Calculated properties

Al2B3N3P2 in I-4m2 by MS-B86bl → density of states within about 0.2 eV of the Fermi level 0.227 states/eV per atom
PtCoO2 in R-3m, -2% uniaxial strain along [1-100] by r²SCAN → density of states within about 0.2 eV of the Fermi level 0.121 states/eV per atom, energy relative to the unstrained cell 3.812 meV/atom, uniaxial stress, positive in tension -6.132 GPa
CsTiI$_{3}$ in No. 194, +2% biaxial strain in the (10-10) plane by MS-PBEl (remark: doubtful: the cells may be in different spin or electronic states, so their differences needn't come from the stated change) → density of states within about 0.2 eV of the Fermi level 0.528 states/eV per atom
Ca$_{6}$Pt$_{2}$Au in No. 162 by LDA (VWN) → density of states within about 0.2 eV of the Fermi level 0.566 states/eV per atom
CoNi in No. 166, at 9 GPa by BLYP+SOC → density of states within about 0.2 eV of the Fermi level 1.045 states/eV per atom, largest spin moment on one atom 1.565 μB, largest orbital moment on one atom, in size 0.062 μB; vs expt.: CoNi (alloy, Fm-3m) at ambient pressure: ordered moment 1.8 μB (for Co, neutron diffuse scattering)
TiAgNiGa in No. 216 by AM05 → density of states within about 0.2 eV of the Fermi level 0.508 states/eV per atom, mean Fermi velocity 3.352 10⁵ m/s
HfCr4Al3 in P4/mmm by r²SCAN → density of states within about 0.2 eV of the Fermi level 0.410 states/eV per atom, spin polarisation near the Fermi level -64.72 %, shear modulus (Hill average) 94.76 GPa, Young's modulus (Hill average) 227.1 GPa, elastic constant C11 211.7 GPa, elastic constant C12 73.86 GPa
SrHfSb$_{2}$ in No. 166 by mBEEF → density of states within about 0.2 eV of the Fermi level 0.199 states/eV per atom, mean Fermi velocity 5.930 10⁵ m/s